Zr₃CN₂ in P-3m1 ((11-20)-plane biaxial strain: +1.5%) was studied in GGA-PBEsol, where its electronic DOS in a window of about ±0.2 eV centered on the Fermi energy equals 0.315 states/eV per atom, its strain energy Es equals 8.486 meV per atom and its average in-plane stress (tensile positive) equals 7.438 GPa.
Within GGA-PBE, Cs₂Pb₂Cl₃IBr₂ in Pmm2 ((001)-plane biaxial strain: -1%) is found to have an electron effective mass of 0.26 m0.
Within HSE, ScGe₂SbTe₅ in P3m1 is found to have a calculated Eg of 0.64 eV.
Within GGA-PBEsol, PtNiGeSi in Pm ((001)-plane biaxial strain: +3%) is found to have an electronic DOS in a window of about ±0.2 eV centered on the Fermi energy of 0.331 states/eV per atom.
Within LDA, TiO₂ in P3₂21 ((0001)-plane biaxial strain: +1.5%) is found to have a calculated direct band gap of 3.707 eV. Experiment gives unstrained TiO2 (anatase, I41/amd) a smallest direct gap of 3.5 eV.
Within LAK, HfZr in P-6m2 (remark: doubtful: it includes the strain energy of another functional's geometry) is found to have a heat of formation of 0.07 eV atom⁻¹.
Within SevenNet-l3i5 (machine-learned potential), CeHf₃Si₄ in Pm is found to have an average volume per atom of 18.5 Å3/atom.
Mg₃ZnO₄ in Cmmm was studied in r2SCAN+D4, where its energy per atom referenced to the P4/mmm structure equals -0.61 meV per atom.
Ag3In3SnSb in Pm was studied in r²SCAN, where its minimum first-shell coordination distance d_min of Sb equals 2.826 Å and its longest center-to-vertex distance in the Sb coordination polyhedron equals 2.985 Å.
RuNiCo in P3m1 was studied in MACE-MPA-0 (machine-learned potential), where its c44 equals 113.4 GPa and its Γ-point frequency of the computational cell's topmost phonon branch equals 239.8 cm-1.
cubic ZrC was studied in GGA-PBEsol, where its electronic DOS in a window of about ±0.2 eV centered on the Fermi energy equals 0.153 states/eV per atom, its mean Fermi velocity ⟨vF⟩ equals 5.573 10⁵ m/s, its c12 equals 105.9 GPa and its c44 equals 154.2 GPa. In experiments on it, the C12 is 98.7 GPa (single crystal, 298 K, carbon-deficient, ZrC0.89 to ZrC0.94) and the C44 is 160 GPa (roughly, at room temperature, from phonon dispersion curves).
Cs₂LiBiBr₆ in Fm-3m (+0.5% axial strain in the [111] direction) was studied in PBE+D3, where its strain energy Es equals 0.134 meV per atom and its uniaxial stress σ (positive in tension) equals 0.153 GPa.
Within TPSS, PdCrO₂ in C2/m ((001)-plane biaxial strain: +2%) is found to have an electronic DOS in a window of about ±0.4 eV centered on the Fermi energy of 0.216 states/eV per atom and a maximum site-projected spin moment of 2.654 μ_B. Experimentally, unstrained PdCrO2 (delafossite, R-3m) has an ordered moment of 2.2 μB (single crystal, for Cr, 2 K, single-crystal neutron diffraction).
ZnRh₂O₄ spinel was studied in GGA-PBEsol (remark: without LO-TO splitting), where its highest-frequency Γ mode without LO–TO splitting equals 600 cm-1.
ZrTiN₂ in P-3m1 was studied in SevenNet-l3i5 (machine-learned potential), where its average volume per atom equals 11.4 Å3/atom.
Within LDA, CdZnS₂ in P-6m2 is found to have an average volume per atom of 23.3 Å3/atom.
CsLiTa₂O₆ in Pmm2 was studied in SevenNet-0+D3(BJ) (machine-learned potential) (remark: doubtful: it relaxed to a cell whose proportions differ from the given one's by over 8%), where its wavenumber of the lowest-lying optical phonon at the Brillouin zone centre (negative if imaginary) equals 72.40 cm-1.
Within PW91, GaAlAsSb in P3m1 (remark: doubtful: it includes the strain energy of another functional's geometry) is found to have a heat of formation of -0.28 eV atom⁻¹.
Within PBE+D3(BJ), Pb₂CGe in P3m1 is found to have an electronic DOS in a window of about ±0.2 eV centered on the Fermi energy of 0.327 states/eV per atom.
MnOTe in Imm2 ((001)-plane biaxial strain: +2%) was studied in GGA-PBEsol, where its electronic DOS in a window of about ±0.4 eV centered on the Fermi energy equals 0.461 states/eV per atom, its maximum site-projected spin moment equals 2.877 μ_B, its strain energy Es equals 3.144 meV per atom and its average in-plane stress (tensile positive) equals 1.310 GPa.
FeNiO₂ in C2/m (uniaxial [010] strain of +1%, laterally clamped) was studied in GGA-PBEsol (remark: doubtful: the average over energy may be far from the value at the Fermi level itself, and can even change the other way), where its electronic DOS in a window of about ±0.4 eV centered on the Fermi energy equals 0.747 states/eV per atom.
Within PET-OMAD-S (machine-learned potential), AgCuAl in P3m1 (-1.2% axial strain in the [0001] direction) is found to have an average volume per atom of 14.5 Å3/atom.
PdNiGeSi in Pmn2₁ was studied in rSCAN (remark: doubtful: it includes the strain energy of another functional's geometry), where its heat of formation equals -0.35 eV atom⁻¹.
Within SCAN, anti-CdI2-type Ti₂O ((0001)-plane biaxial strain: -4.5%) is found to have an electronic DOS in a window of about ±0.2 eV centered on the Fermi energy of 0.374 states/eV per atom and a mean Fermi velocity ⟨vF⟩ of 3.841 10⁵ m/s.